At the SG4 level, yttrium oxyorthogermanate (Cmc2<sub>1</sub>, #36) shows a theoretical band gap E<sub>g</sub> of 2.30 eV. In experiments on unstrained CaO (Fm-3m), the band gap is 7.0 eV. According to HISS, CaO (P63/mmc) (+1.5% biaxial strain in the (0001) plane) has a theoretical band gap E<sub>g</sub> of 5.53 eV. According to TM, TiNb (Fd-3m, #227) has a theoretical band gap E<sub>g</sub> of 0.00 eV. At the r²SCAN+SOC level, ordered MgS<sub>0.5</sub>Te<sub>0.5</sub> (P3m1, #156) (under an applied pressure of 1 GPa) shows a theoretical band gap E<sub>g</sub> of 1.90 eV. At the HSE06 hybrid DFT level, CsCa<sub>4</sub>P<sub>2</sub>As (P4/mmm, #123) shows a theoretical band gap E<sub>g</sub> of 1.30 eV. According to HISS+SOC, InSnO<sub>2</sub> (R-3m, #166) has a theoretical band gap E<sub>g</sub> of 0.00 eV. At the DD-RSH-CAM level, barium peroxide (Immm, #71) shows a theoretical band gap E<sub>g</sub> of 5.89 eV. At the HSE06 hybrid DFT level, Cs2RbRhF6 (R-3) (+1.5% shear strain between [11-20] and [0001]) shows a theoretical band gap E<sub>g</sub> of 4.71 eV. According to GGA-PBEsol, AlTaPt<sub>2</sub> (Pmm2, #25) has a theoretical band gap E<sub>g</sub> of 0.00 eV. According to optB88-vdW, Co8RhPt (P4/m) has a theoretical band gap E<sub>g</sub> of 0.00 eV. When unstrained Rh5Ge3 (Pbam) is measured, the band gap is 0 eV (a metal, no gap). According to rev-vdW-DF2, Rh5Ge3 (Cmmm) (on the lattice of Rh5Sn3) has a theoretical band gap E<sub>g</sub> of 0.00 eV. At the HSE06 hybrid DFT level, In<sub>6</sub>P<sub>3</sub>AsSb<sub>2</sub> (P3m1, #156) (uniaxial strain ε = -0.5% along [1-100]) shows a theoretical band gap E<sub>g</sub> of 0.00 eV. At the r2SCAN meta-GGA level, ordered In<sub>0.2</sub>Ga<sub>0.8</sub>Sb (Imm2, #44) shows a theoretical band gap E<sub>g</sub> of 0.23 eV. According to DD-r²SCANH, ordered In<sub>0.25</sub>Al<sub>0.75</sub>As (P-43m, #215) (uniaxial strain ε = +0.8% along [001]) has a theoretical band gap E<sub>g</sub> of 2.26 eV. Measurements on ZnTe (P63mc) find a band gap of 2.3 eV (nanostructure, micro-photoluminescence of single nanowires at room temperature). At the GW (G0W0 from r²SCAN) level, wurtzite zinc telluride shows a theoretical band gap E<sub>g</sub> of 2.49 eV. According to HISS, TiOs<sub>2</sub>Sn (Fm-3m, #225) (at the lattice parameters of TiOs<sub>2</sub>Ge) (remark: doubtful) has a theoretical band gap E<sub>g</sub> of 0.83 eV. According to BEEF-vdW, Ta<sub>2</sub>AgCu<sub>5</sub> (P4/mmm, #123) has a theoretical band gap E<sub>g</sub> of 0.00 eV. At the mBEEF level, RbLiPdF<sub>6</sub> (P312, #149) shows a theoretical band gap E<sub>g</sub> of 3.05 eV. At the MN15 level, cadmium sulfate (Cmcm, #63) shows a theoretical band gap E<sub>g</sub> of 7.43 eV. According to r2SCAN meta-GGA, In<sub>3</sub>Ga<sub>4</sub>P<sub>6</sub>As (R3m, #160) (-1.5% isotropic strain within the (0001) plane) has a theoretical band gap E<sub>g</sub> of 1.19 eV. According to r2SCAN meta-GGA, Lu3Cu2AgO6 (C2/m) has a theoretical band gap E<sub>g</sub> of 2.49 eV. According to HSE06 hybrid DFT, Sc<sub>3</sub>CoAu<sub>2</sub> (P4/mmm, #123) has a theoretical band gap E<sub>g</sub> of 0.00 eV. According to BEEF-vdW, MgScRuCu (F-43m) has a theoretical band gap E<sub>g</sub> of 0.00 eV. Experiment gives unstrained ZnSe (wurtzite, P63mc) a band gap of 2.83 eV (300 K, direct). According to HSE06 hybrid DFT, wurtzite ZnSe (P63mc) (-4.5% biaxial strain in the (10-10) plane, other dimensions held) has a theoretical band gap E<sub>g</sub> of 2.84 eV.